Computed values

## hexagonal close-packed Zn
r2SCAN+rVV10 results
remark: without LO-TO splitting
highest optical phonon frequency at Γ: 163 cm^-1
experiment: highest zone-centre phonon 4.57 THz (hcp, 80 K, Γ3+ mode)

## rock-salt LiCl in Fm-3m
HSEsol results
remark: without LO-TO splitting
highest optical phonon frequency at Γ: 204 cm^-1
experiment: LiCl (Fm-3m): highest zone-centre phonon 201 cm⁻¹ (film, far-infrared transmission)

## stibnite Sb2S3 in Pnma
PBEsol results
remark: without LO-TO splitting
highest optical phonon frequency at Γ: 324 cm^-1

## rock-salt EuS in Fm-3m
optB86b-vdW results
remark: without LO-TO splitting
highest optical phonon frequency at Γ: 214 cm^-1
experiment: zone-centre TO phonon 178.4 cm⁻¹ (cubic, IR measurement)

## double perovskite Ba2MgWO6 in Fm-3m
AM05 results
remark: without LO-TO splitting
highest optical phonon frequency at Γ: 805 cm^-1
experiment: highest zone-centre phonon 807 cm⁻¹ (300 K, Raman spectroscopy)

## scheelite WSrO4 in I4_1/a
LDA results
remark: without LO-TO splitting
highest optical phonon frequency at Γ: 927 cm^-1
experiment: highest zone-centre phonon 921 cm⁻¹ (room-temperature Raman scattering)

## CsCl-type TlI
PET-MAD, harmonic, on a structure that the potential relaxed and DFT didn't results
remark: without LO-TO splitting
highest optical phonon frequency at Γ: 25 cm^-1
experiment: zone-centre TO phonon 52 cm⁻¹ (CsCl type)

## Ta4AlC3 in P63/mmc
PBEsol results
remark: without LO-TO splitting
highest optical phonon frequency at Γ: 692 cm^-1
experiment: highest zone-centre phonon 685 cm⁻¹ (α, highest Raman-active mode, E1g, Raman spectroscopy)